DFT results

In the lab, Li3Sb (Fm-3m) shows a smallest direct gap of 3.1 eV (film, optical). With PBEsol+D3, we obtain for cubic lithium antimonide (Li$_3$Sb) [No. 225] (under uniaxial strain of +1.6% in the [110] direction) a calculated smallest direct gap of 2.488 eV. With PBEsol, we obtain for cubic Mg$_3$ZnO$_4$ [No. 221] (biaxially strained by -1% in the (001) plane) a bulk modulus of 174 GPa. With PBEsol, we obtain for HfTiC [R3m] an elastic Debye temperature of 406.8 K. Experimentally, ZnSe (F-43m) at ambient pressure has a volume of 22.55 Å³/atom (diffraction). Calculations on zinc-blende ZnSe (under 1 GPa pressure) with PBEsol yield a volume of 22.0 Å³/atom. Calculations on W2Nb [P-3m1] (on the lattice of W2Mo) with PBEsol yield a mean distance to the nearest neighbour of 2.722 Å and a mean distance from the Nb site to its 8 nearest neighbours of 2.726 Å. With WC, we obtain for cubic perovskite CsHgF3 [Pm-3m] (remark: doubtful) a hole mass (harmonic mean over directions) of 0.818 m_e. Calculations on SnPb2S2Se [I4/mmm] with PBEsol yield a lowest optical phonon at the zone centre (negative if imaginary) of 32.88 cm⁻¹. With PBEsol, we obtain for orthorhombic ZrScNi$_4$Si$_4$ [No. 65] a volume of 13.5 Å³/atom. With r2SCAN, we obtain for tetragonal ScAlN$_2$ [No. 115] a formation energy of -1.61 eV/atom. Calculations on trigonal BAl$_2$P$_2$As [No. 156] with WC yield a hole mass (harmonic mean over directions) of 0.280 m_e. Calculations on tetragonal WMo$_2$ [No. 139] with PBE yield a density of states within about 0.2 eV of the Fermi level of 0.572 states/eV per atom, a mean Fermi velocity of 6.985 10⁵ m/s, a shear modulus (Hill average) of 129.3 GPa, a Young's modulus (Hill average) of 335.2 GPa, an elastic constant C11 of 477.2 GPa and an elastic constant C12 of 173.0 GPa. Calculations on ZB indium phosphide (under uniaxial strain of -1.2% in the [110] direction) with GFN1-xTB (tight binding) yield an energy relative to the unstrained cell of 0.860 meV/atom and a uniaxial stress, positive in tension of -0.874 GPa. Experiment gives Si (Fd-3m) a Poisson's ratio of 0.23 (substrate), a longitudinal speed of sound of 8430 m/s and a transverse speed of sound of 5.34 km/s. Experiment gives Si (diamond, Fd-3m) a Knoop hardness of 1150 kgf/mm² (300 K). Calculations on 2H-silicon with PBEsol yield an elastic constant C33 of 211.2 GPa, an elastic constant C44 of 47.07 GPa, a Poisson's ratio (Hill average) of 0.236, a Vickers hardness (empirical estimate) of 9.085 GPa, a longitudinal speed of sound in a polycrystal of 8.651 km/s and a transverse speed of sound in a polycrystal of 5.087 km/s. Calculations on cubic silver (Ag) [No. 225] (under 1.5 GPa pressure) with r2SCAN (remark: doubtful) yield a density of states within about 0.2 eV of the Fermi level of 0.255 states/eV per atom. Calculations on orthorhombic In$_2$AlAs$_3$ [No. 44] with LDA (remark: doubtful: the gap is so narrow that the bands may be inverted) yield a mean electron effective mass of 0.02 m_e. Calculations on Heusler TiNi$_2$Ga with PBEsol yield a bulk modulus of 186 GPa. When unstrained HfH2 (I4/mmm) is measured, the volume is 8.77 Å³/atom (diffraction). With PET-MAD-S 1.6 (machine-learned potential), we obtain for epsilon-hafnium dihydride (biaxially strained by -1.6% in the (001) plane) (remark: doubtful: it relaxed to a cell whose proportions differ from the given one's by over 8%) a volume of 8.7 Å³/atom. Measurements on Y2C (R-3m) find a resistivity of 217 μΩ cm (polycrystal, 300 K). Calculations on rhombohedral diyttrium carbide (Y$_2$C) [No. 166] with r2SCAN yield a phonon-limited resistivity at 300 K of 59.8 μΩ cm. When unstrained MgH2O2 (P-3m1) is measured, the volume is 8.20 Å³/atom (diffraction). Calculations on brucite MgH$_2$O$_2$ [No. 164] (biaxially strained by +3% in the (0001) plane) with PET-OMat-S+D3(BJ) (machine-learned potential) yield a volume of 8.3 Å³/atom. Experimentally, SrO (Fm-3m) has a shear modulus of 58.69 GPa (rock salt, single crystal, 298 K, Hill average from single-crystal constants, ultrasonic pulse), a Young's modulus of 143 GPa (cubic, polycrystal, 293 K), a C11 of 160.1 GPa (rock salt, single crystal), a C12 of 43.5 GPa (rock salt, single crystal), a C44 of 59.5 GPa (single crystal, 200 K) and a Poisson's ratio of 0.235 (isotropic average of measured elastic constants). With LDA, we obtain for B1 strontium oxide a shear modulus (Hill average) of 64.17 GPa, a Young's modulus (Hill average) of 159.9 GPa, an elastic constant C11 of 209.9 GPa, an elastic constant C12 of 52.25 GPa, an elastic constant C44 of 55.90 GPa and a Poisson's ratio (Hill average) of 0.246. Calculations on KO$_3$Cl phase II [No. 160] (at the lattice parameters of KO$_3$Br) with PBEsol yield a mean distance to the nearest neighbour of 1.779 Å and a mean distance from the Cl site to its 3 nearest neighbours of 1.504 Å. Calculations on cubic NbTiMo$_2$ [No. 225] with PBE yield a volume of 16.4 Å³/atom. In the lab, AlSb (F-43m) shows a smallest direct gap of 2.3 eV (zincblende, 0 K, at zone centre). With PW91, we obtain for B3 aluminum antimonide a calculated smallest direct gap of 1.512 eV. Experiment gives C (diamond, Fd-3m) at ambient pressure a smallest direct gap of 7.4 eV (single crystal, 300 K, type IIa, optical). With HSE06@PBE, we obtain for diamond (carbon) (under 12 GPa pressure) a calculated smallest direct gap of 7.025 eV.